vdW-DF2 gives orthorhombic SrSn<sub>2</sub>Se<sub>4</sub> (Fdd2, orthorhombic) a cell length a of 22.518 Å, a unit-cell edge length b of 22.241 Å and a cell parameter along the c axis of 15.185 Å. Measurements on SrSn2Se4 (Fdd2) find a = 21.892, b = 21.893, c = 13.547 Å (293 K, diffraction, on the paper's own axes). DFT-PBE predicts that UAs2 (P4/nmm) has a cell length a of 3.965 Å and a cell parameter along the c axis of 8.076 Å. Measurements on it find a = 3.96, c = 8.12 Å (X-ray diffraction).